Formula & Space group & System & expt. & Functional & Remark & Calculated band gap E$_{g}$ [eV] \\
\hline
Hg$_{3}$Zn$_{2}$Se$_{2}$Te$_{3}$ & #160 & +2.4% uniaxial strain along [11-20], other dimensions held & - & DFT-PBE & doubtful: the gap is so narrow that the bands may be crossed or inverted & 0.02 \\
MgCrPBr & #25 & - & - & DFT (LDA) & - & 0.00 \\
SiGe & #11 & - & Si0.5Ge0.5 (alloy, amorphous): optical gap 1.45 eV (film, hydrogenated a-Si,Ge:H, about 50 at.% Ge, glow discharge, Tauc plot) & DFT-HSE06 & - & 1.07 \\
alpha-quartz SiO2 & P3221 & - & band gap 9.0 eV (quartz, approximate) & WC & - & 5.72 \\
ErZn & Pm-3m & on the lattice of LaZn & - & DFT-PBEsol & - & 0.00 \\
cubic perovskite lead metastannate & - & - & PbSnO3 (Fd-3m): band gap 2.8 eV (powder, UV-vis diffuse reflectance) & GW (G0W0@PBEsol) & - & 2.17 \\
LiCaGaP2 & I-4m2 & - & - & HSE06@PBE & - & 1.18 \\
EuGe2-type calcium disilicide & - & - & CaSi2 (Cc type, tetragonal): band gap 0 eV (a metal, no gap) & DFT-r2SCAN & - & 0.00 \\
MgZnO$_{2}$ & #160 & +2.4% biaxial strain in the (0001) plane & MgZnO2 (alloy, P63mc): band gap 4.5 eV (film) & GW (G0W0@PBE) & - & 3.28 \\
bismuth oxysulfide (Bi$_{2}$O$_{2}$S) & #139 & - & - & DFT-PBE & - & 0.70 \\
Mn$_{2}$ReCSn & #123 & +1% biaxial strain in the (001) plane & - & SCAN & - & 0.00 \\
GaZnInO$_{4}$ & #160 & - & GaZnInO4 (R-3m): band gap 3.5 eV (single crystal) & DFT-PBEsol & - & 1.21 \\
YSc$_{2}$InN$_{4}$ & #139 & +2.25% shear strain between [110] and [001] & - & HSEsol & - & 1.56 \\
Ca4CSeI2 & C2/m & - & - & HSE06@PBE & - & 1.79 \\
Cd3ZnO4 & P-1 & C2/m order & Cd3ZnO4 (alloy, Fm-3m): optical gap 2.8 eV & PBE0 & - & 1.69 \\
WP & I41md & +2% uniaxial strain along [100] & unstrained WP (Pnma): band gap 0 eV (a metal, no gap) & DFT-PBE & - & 0.00 \\
GeSi$_{3}$O$_{8}$ & #71 & - & - & DFT-HSE06 & - & 5.79 \\
CdMnTe$_{2}$ & #6 & - & CdMnTe2 (alloy, F-43m): band gap 2.2 eV (293 K, optical absorption edge) & PBE0 & - & 2.80 \\
copper tantalum selenide (Cu$_{3}$TaSe$_{4}$) & #215 & on the lattice of Cu3TaS4 & unstrained Cu3TaSe4 (P-43m): band gap 2.35 eV & DFT-HSE06 & - & 2.48 \\
Cd$_{3}$Zn$_{3}$C$_{2}$Se$_{2}$ & #35 & on the lattice of Cd3Zn3C2Te2 & - & DFT (LDA) & - & 0.00 \\
hafnium disulfide (HfS$_{2}$) & #164 & on the lattice of HfSe2 & unstrained HfS2 (P-3m1): band gap 1.96 eV (indirect) & DFT-r2SCAN & - & 1.61 \\
Al4TeSeS2 & P3m1 & on the lattice of Ga4TeSeS2 & - & PBE0 & - & 1.88 \\
Mg2Zn2SeTe3 & Pm & +3% biaxial strain in the (001) plane & - & B3LYP & - & 1.91 \\
HfMoN$_{2}$ & #187 & +1.5% biaxial strain in the (11-20) plane, other dimensions held & - & RPBE & - & 0.00 \\